Simulation summary

La2Zn3P4 (P-3m1, no. 164) was studied in r2SCAN+rVV10, where its formation energy equals -0.94 eV atom⁻¹.
Ca3Cu8O11 (P2/m) was studied in r2SCAN+U, where its formation energy equals -1.45 eV atom⁻¹.
Within r2SCAN+rVV10, AlCrO4F (P4122, no. 91) is found to have a net magnetization of 0.00 μ_B/atom.
Within r2SCAN+U, Cu3MgGe2O8 (P43212, no. 96) is found to have a formation energy of -1.60 eV atom⁻¹.
Within r2SCAN meta-GGA, FeAl2Ge (P21/m, no. 11) is found to have an atomic volume of 14.3 Å³ per atom.
Within r2SCAN+rVV10, Fe2SiO3Se (Ima2) is found to have a net magnetization of 0.00 μ_B/atom.
Within r2SCAN meta-GGA, Tl4TiO4 (P21/c, no. 14) is found to have a mass per unit volume of 7.19 g cm⁻³, an energy relative to competing phases of 4 meV atom⁻¹ and a cohesive energy Ec of 4.31 eV atom⁻¹.
TiCoZnSb2 (Pm, no. 6) was studied in r2SCAN+rVV10, where its mass per unit volume equals 6.91 g cm⁻³, its energy relative to competing phases equals 64 meV atom⁻¹, its cohesive energy Ec equals 3.80 eV atom⁻¹ and its D(EF) equals 0.09 per eV per atom.
MnCoNi2Ge2 (Pmma) was studied in r2SCAN meta-GGA, where its E(lowest collinear) − E(spin spiral) equals 0.0 meV per magnetic atom, its magnitude of the spin-spiral wave vector q equals 0 ° per nm and its deviation from collinearity of the nearest mutually rotated spins in the spin spiral equals 0.00 deg.
Within r2SCAN meta-GGA, Fe5B2P (I4/mcm, no. 140) is found to have a magnetization μ_0M (r2SCAN) of 1.66 T and a self-consistent r2SCAN energy-product limit of 283 kJ/m³.
Within r2SCAN+rVV10, In2TeSe5 (P3m1) is found to have a formation energy of -0.42 eV atom⁻¹.
MgZnNiPtS4 (Pm, no. 6) was studied in r2SCAN+rVV10, where its mass per unit volume equals 5.62 g cm⁻³, its energy relative to competing phases equals 69 meV atom⁻¹, its cohesive energy Ec equals 4.21 eV atom⁻¹ and its D(EF) equals 0.07 per eV per atom.
Within r2SCAN meta-GGA, NdZr3Ta2 (Pmm2, no. 25) is found to have an atomic volume of 23.2 Å³ per atom.
Mn2Te2Se (P-1, no. 2) was studied in r2SCAN+rVV10, where its formation energy equals -0.57 eV atom⁻¹.
Within r2SCAN+rVV10, AgPSe (Pnma, no. 62) is found to have a bulk modulus B0 of 56 GPa.
Within r2SCAN meta-GGA, SrWBS5 (Pc, no. 7) is found to have a net magnetization of 0.00 μ_B/atom.
CaS3O9 (C2, no. 5) was studied in HSE06 hybrid DFT, where its theoretical Eg^dir equals 4.18 eV, its mass per unit volume equals 2.16 g cm⁻³ and its energy relative to competing phases equals 14 meV atom⁻¹.
Within r2SCAN meta-GGA, Ti2MnIr (Fm-3m, no. 225) is found to have a mass per unit volume of 10.22 g cm⁻³, an energy relative to competing phases of -97 meV atom⁻¹, a cohesive energy Ec of 5.61 eV atom⁻¹ and a D(EF) of 0.20 per eV per atom.
Within r2SCAN meta-GGA, Y7Ge (P21/c) (no spin) is found to have an atomic volume of 31.4 Å³ per atom.
Within r2SCAN meta-GGA, YMn3Ga2 (P6/mmm) is found to have a bulk modulus B0 of 79 GPa.
TiIn2Sn (P2/m, no. 10) was studied in r2SCAN meta-GGA, where its net magnetization equals 0.00 μ_B/atom.
CeN (Fm-3m, no. 225) was studied in r2SCAN meta-GGA, where its rigidity modulus equals 80 GPa and its Young's modulus E equals 196 GPa.
When Bi2O3 (P-421c) is measured, the volume is 16.88 Å³/atom (diffraction). Bi2O3 (I-43d, no. 220) was studied in r2SCAN meta-GGA, where its atomic volume equals 21.9 Å³ per atom.
CdFe2Mo2O10 (P21/c, no. 14) was studied in r2SCAN+U, where its theoretical Eg^dir equals 2.63 eV.
Be4BO4N(170) (Cmc21, no. 36) was studied in r2SCAN meta-GGA, where its surface energy equals 1.60 J m-2.
SnMoO5 (P21) was studied in r2SCAN+rVV10, where its mass per unit volume equals 5.88 g cm⁻³, its energy relative to competing phases equals 38 meV atom⁻¹ and its cohesive energy Ec equals 5.38 eV atom⁻¹.
Within r2SCAN meta-GGA, BaCrNb4O8 (P4/m, no. 83) is found to have a bulk modulus B0 of 190 GPa.
Within r2SCAN0, BeF2 (P42/nmc, no. 137) is found to have a net magnetization of 0.00 μ_B/atom.
Within DD-r2SCANH with spin-orbit coupling, BaC2 (Cmcm) is found to have a DD-r2SCANH minimum direct gap minus fundamental gap of 0.33 eV.
Co4Ni (P21/m, no. 11) was studied in r2SCAN meta-GGA, where its net magnetization equals 1.56 μ_B/atom.
AlHTe (P21/c, no. 14) was studied in r2SCAN+rVV10, where its atomic volume equals 20.8 Å³ per atom.
MgSnN2 (R-3m) was studied in r2SCAN meta-GGA, where its relative energy of the chalcopyrite phase equals -44 meV atom⁻¹.